Simulation summary

Task: estimate the AM05 result for CdI2-type titanium dichloride (remark: it relaxed far from the starting structure).
Answer: Ti spin moment 0.00 μ_B

Q: What does BEEF-vdW give for Lu2O3 (Ia-3)?
A: The volume per atom is 14 Å³/atom.
Experimentally, it has a volume of 14.04 Å³/atom (diffraction).

Q: What does r²SCAN0 give for scheelite calcium tungsten oxide (remark: the highest of several in any direction)?
A: The LO phonon frequency at Γ is 940 cm⁻¹.

Q: What does vdW-DF2 give for ZnO (zinc(II) oxide)?
A: The sound velocity, longitudinal is 5.77 km/s, the transverse sound velocity is 2.88 km/s and the characteristic Debye temperature Θ is 407 K.
When it is measured, the longitudinal speed of sound is 6340 m/s, the transverse speed of sound is 2.86 km/s (298 K) and the Debye temperature is 416 K (wurtzite, calorimetric, low-temperature limit).

Q: What does PBE0 give for CsDyZnTe3 (Cmcm) (r2SCAN+rVV10 optimized structure) (remark: 4f levels left out)?
A: The calculated min. direct gap is 2.74 eV.
Measurements on it find a band gap of 2.12 eV (orthorhombic, approximate).

Task: estimate the HSE06 result for FeGa3 (iron trigallide) (P42/mnm) (structure relaxed at the r²SCAN level).
Answer: calculated electronic band gap 1.0 eV

Task: estimate the rev-vdW-DF2 result for Zr2Co (I4/mcm).
Answer: lattice parameter along the a axis 6.284 Å and lattice parameter c 5.469 Å
When Zr2Co (I4/mcm) is measured, a = 6.367, c = 5.513 Å (CuAl2 type).

Task: estimate the revTPSS result for antifluorite potassium selenide.
Answer: ΔEf -1.2 eV/atom
Experimentally, it has a formation enthalpy of -372.6 kJ/mol.

Task: estimate the r²SCAN+D3 result for CaZn2 (Imma).
Answer: volume per atom 20 Å³/atom

Task: estimate the B3LYP result for RbClO3 (rubidium chlorate) (R3m).
Answer: volume per atom 20 Å³/atom
Measurements on it find a volume of 17.51 Å³/atom (diffraction).

Q: What does RPBE give for In4(P2S6)3 (P21/c) (remark: it relaxed far from the starting structure)?
A: The lattice parameter along the a axis is 8.587 Å, the lattice constant b is 10.855 Å, the lattice parameter c is 18.907 Å and the angle between the a and c axes is 104.87 deg.

Task: estimate the r²SCAN0 result for B2 thallous bromide (remark: without LO-TO splitting).
Answer: highest optical phonon frequency at Γ 32 cm⁻¹
Experiment gives TlBr (Pm-3m) a zone-centre TO phonon of 43 cm⁻¹ (infrared reflectivity oscillator fit).

Q: What does BLYP give for ScAu (Pm-3m)?
A: The lattice parameter along the a axis is 3.455 Å.
When it is measured, a = 3.37 Å (CsCl type, 298 K).

Task: estimate the PBE0 result for Li2SiO3 (lithium metasilicate) (Cmc21).
Answer: lattice parameter along the a axis 9.362 Å, lattice constant b 5.375 Å and lattice parameter c 4.673 Å
In experiments on it, a = 9.36, b = 5.395, c = 4.675 Å (diffraction, on the paper's own axes).

Q: What does r²SCAN0 give for Ag2CrO4 (silver(I) chromate) (Pnma) (structure relaxed at the r²SCAN level)?
A: The calculated min. direct gap is 3.46 eV.

Q: What does revPBE+D3 give for full-Heusler Cu2MnIn?
A: The Mn spin moment is 3.54 μ_B.

Task: estimate the HSEsol result for beta-K2SO4-type thallium(I) selenate (remark: it relaxed far from the starting structure; from a calculation that gave no moduli).
Answer: elastic constant C11 21.1 GPa, elastic constant C12 11.2 GPa, elastic constant C13 15.2 GPa, elastic constant C33 27.9 GPa, elastic constant C44 -0.9 GPa and elastic constant C66 5.3 GPa

Q: What does r2SCAN give for Ag4V2O7 (silver pyrovanadate) (Pbca)?
A: The E_coh is 4.60 eV/atom.

Q: What does PBE give for skutterudite CeRu4P12?
A: The lattice parameter along the a axis is 8.087 Å.
In experiments on CeRu4P12 (Im-3), a = 8.038 Å (filled skutterudite).

Task: estimate the HSEsol result for zinc-blende silicon carbide.
Answer: frequency of the highest optical mode at Γ with LO–TO splitting 1003 cm⁻¹ and LO phonon frequency at Γ 1003 cm⁻¹
Measurements on it find a zone-centre LO phonon of 972 cm⁻¹ (3C, bulk value).

Q: What does AM05 give for MnB4 (manganese tetraboride) (P21/c)?
A: The ΔEf is -0.4 eV/atom.

Q: What does SCAN give for rock-salt BaSe (Fm-3m)?
A: The volume per atom is 37 Å³/atom.
Measurements on it find a volume of 35.94 Å³/atom (diffraction).

Q: What does rVV10 give for cubic lithium sulphide?
A: The volume per atom is 15 Å³/atom.
In experiments on it, the volume is 15.62 Å³/atom (diffraction).

Task: estimate the LAK result for Co2Al5 (P63/mmc).
Answer: lattice parameter along the a axis 7.651 Å and lattice parameter c 7.570 Å
In the lab, it shows a = 7.656, c = 7.593 Å.